Calculated properties

| Formula | Symmetry | System | Method | Volume [Å³/atom] | experimental value |
|---|---|---|---|---|---|
| rock-salt CaS | Fm-3m | at 1 GPa | PBEsol+D3 | 22 | CaS (Fm-3m) at ambient pressure: volume 23.03 Å³/atom (diffraction) |
| niobium iron antimonide half-Heusler | - | - | PBEsol | 17 | - |
| magnesium oxide | - | -0.8% uniaxial deformation along [001] | rigid-ion Morse (force field) | 9 | unstrained MgO (Fm-3m): volume 9.34 Å³/atom (diffraction) |
| niobium | - | P = 6 GPa | r2SCAN | 17 | Nb (Im-3m) at ambient pressure: volume 18.07 Å³/atom (diffraction) |